Formula; Symmetry; Functional; Calculated VBM–CBM gap [eV]; observed
ordered SrZr0.5Ti0.5O3; P21/c, monoclinic; HSE06; 4.26; -
Li2SeCl6; P1, triclinic; r²SCAN+rVV10; 2.88; -
LaFeN2; I-42d, tetragonal; HSE06; 1.89; -
Li3NbO4; I-43m; HSE06; 5.65; -
ZnNiF6; R-3, rhombohedral; r²SCAN+U; 2.10; -
Cr2SeSCl2; Pmm2, orthorhombic; HSE06; 1.36; -
BaHAsO3; P21/m; r2SCAN; 4.22; -
ScZnSi; P63/mmc, hexagonal; PBE; 0.00; -
Sr2(BN2)(N3); R-3m, rhombohedral; PBEsol; 2.31; -
orthorhombic LiGaSe2; -; HSE06; 3.21; band gap 3.3 eV (powder, diffuse reflectance)
LiNH2; P2/c, monoclinic; r²SCAN+rVV10; 3.29; -
BCN; Imm2, orthorhombic; HSE06; 1.22; -
Ir3Be5Si; I4mm, tetragonal; r2SCAN; 0.00; -
ZnCN2; Cmc21; HSE06; 4.43; ZnCN2 (I-42d): band gap 4.32 eV (indirect gap)
Mg4NF5; Cmmm; r²SCAN+rVV10; 4.50; -
BiRhO3; R3m, rhombohedral; HSE06; 1.66; BiRhO3 (Pnma): band gap 1.3 eV (powder, diffuse reflectance)